First-principles data

* Al<sub>3</sub>As<sub>3</sub>GaP (space group R3m, rhombohedral): PET-MAD-S 1.6+D3(BJ) (machine-learned potential) shear modulus (VRH average) 41.82 GPa, Young's modulus E in the Hill approximation 105.2 GPa, C11 136.9 GPa, C12 44.62 GPa, C13 35.66 GPa, C33 146.3 GPa
* C<sub>5</sub>Ge<sub>3</sub> (space group P-43m, cubic): GFN1-xTB (tight binding) shear modulus (VRH average) 142.4 GPa, Young's modulus E in the Hill approximation 350.0 GPa, C11 367.4 GPa, C12 138.8 GPa, C44 165.0 GPa, isotropic Poisson ratio (VRH) 0.229
* Si2N2O (space group Cmc21): MACE-MPA-0 (machine-learned potential) shear modulus (VRH average) 93.40 GPa, Young's modulus E in the Hill approximation 225.3 GPa, isotropic Poisson ratio (VRH) 0.206, isotropic aggregate V<sub>P</sub> 9.620 km s⁻¹, polycrystalline transverse sound velocity 5.851 km s⁻¹, θ<sub>D</sub>^el 836.1 K [measured: shear modulus 92 GPa (ceramic, hot-pressed), Young's modulus 230 GPa (ceramic, extrapolated to zero porosity, MgO additive, ultrasonic phase comparison), Poisson's ratio 0.2 (polycrystal, 100% dense, ultrasonic pulse-echo overlap and resonance)]
* TlI (space group Fm-3m): DFT-LDA shear modulus (VRH average) 8.88 GPa, Young's modulus E in the Hill approximation 23.58 GPa, total energy with respect to the Cmcm structure 18.36 meV/atom, isotropic Poisson ratio (VRH) 0.328